[GW (G0W0@HSE06)] Cs₂SnBrI₃ (space group Immm, no. 71): theoretical smallest direct gap = 2.149 eV
[hybrid DFT (HSE06)] ilmenite-type calcium stannate: theoretical smallest direct gap = 5.144 eV
[evGW0@r²SCAN] NaHgSbS₄ (space group I4̄, no. 82): theoretical smallest direct gap = 3.327 eV
[DFT (r2SCAN)] Cu₃AgCl₄ (space group I4̄2m, no. 121): theoretical smallest direct gap = 0.763 eV
[PBE0-1/3] ordered Hg₀.₂₅Zn₀.₇₅Te (space group R3m, no. 160): theoretical smallest direct gap = 2.370 eV
[DFT-PBEsol] ordered In₀.₂Al₀.₈Sb (space group Imm2, no. 44), (001) plane strained biaxially by -1.5%: theoretical smallest direct gap = 1.057 eV
[HSE06+D3(BJ)] 4H-SnS2 (space group P63mc), -1% biaxial strain in the (0001) plane: theoretical smallest direct gap = 2.425 eV [experiment: unstrained SnS2 (P-3m1): smallest direct gap = 2.88 eV (optical measurement)]
[GW (G0W0@r²SCAN)] Mg₃Zn₂STe₄ (space group Cm, no. 8), in the Cd₃Zn₂STe₄ lattice: theoretical smallest direct gap = 2.958 eV
[HISS] Ag₂GeSTe₂ (space group Cmc2₁, no. 36): theoretical smallest direct gap = 1.169 eV
[hybrid DFT (HSE06)] Cu₂InGaS₄ (space group I4̄, no. 82), shear strain of +5.4% between the [001] and [110] directions: theoretical smallest direct gap = 1.622 eV, energy relative to the unstrained cell = 8.171 meV/atom, shear stress = 2.389 GPa
[RS-DDH] BaLa₂SnO₆ (space group R3, no. 146), uniaxial strain ε = -1.5% along [0001]: theoretical smallest direct gap = 5.804 eV
[PBE0+SOC] Ga₂Al₅P₄Sb₃ (space group R3m, no. 160): theoretical smallest direct gap = 0.978 eV
[hybrid DFT (HSE06)] Ruddlesden–Popper Sr₃Ti₂O₇, shear strain of +2.25% between the [100] and [001] directions: theoretical smallest direct gap = 3.683 eV
[DFT (LDA)] Cd₂ZnS₃ (space group P6₃mc, no. 186): theoretical smallest direct gap = 0.991 eV
[hybrid DFT (HSE06)] ordered ZnSe₀.₄Te₀.₆ (space group R3m, no. 160): theoretical smallest direct gap = 1.546 eV
[r²SCAN+SOC] Si₃Ge₂Sn (space group Imm2, no. 44): theoretical smallest direct gap = 0.418 eV